Simulation summary

When CaMg2F6 in P6_3/mcm is calculated with DFT-HSE06, the calculated E_gap is 9.40 eV.
When GaVMoO7 in Pm is calculated with DFT-PBE, the calculated E_gap is 2.37 eV.
When lithium beryllium phosphate in Pc is calculated with DFT-HSE06, the calculated E_gap is 8.31 eV.
When Sc5In3 in P6_3/mcm is calculated with DFT-PBE, the calculated E_gap is 0.00 eV.
We ran HSEsol on ordered GeSe0.5S1.5 in I-42d and found that its calculated E_gap is 3.62 eV.
We ran DFT-r2SCAN on tungsten oxytetrafluoride in I4 and found that its calculated E_gap is 5.09 eV.
When Cs2KAl3F12 in R-3m is calculated with DFT-HSE06, the calculated E_gap is 9.41 eV.
We ran DFT-PBE on YCu2BS4 in I-42m and found that its calculated E_gap is 0.08 eV.
When Cu2MnBr4 in I-42m is calculated with r2SCAN+U+rVV10, the calculated E_gap is 1.82 eV.
When sodium bismuth sulfide in R-3m is calculated with HSE06+D3, the calculated E_gap is 2.14 eV. In the lab, NaBiS2 (alloy, Fm-3m) shows a band gap of 1.4 eV (nanostructure, optical absorption).
When NdRh2As2 in P4/nmm is calculated with DFT-r2SCAN (remark: 4f levels left out), the calculated E_gap is 0.00 eV.
When BaYCuSe3 in Cmcm is calculated with DFT-PBE, the calculated E_gap is 0.98 eV.
We ran DFT-HSE06 on LiBaBi in P-62m and found that its calculated E_gap is 1.02 eV.
When KAu3Te2 in P-3m1 is calculated with DFT-HSE06, the calculated E_gap is 1.27 eV.
When UO3 in P2/m is calculated with DFT-HSE06, the calculated E_gap is 3.56 eV. When UO3 (phase not stated) is measured, the band gap is 2.3 eV.
We ran DD-r2SCANH with spin-orbit coupling on BiO2 in C2/c and found that its calculated E_gap is 2.66 eV. In the lab, it shows an optical gap of 2.0 eV (monoclinic, powder, UV-Vis diffuse reflectance).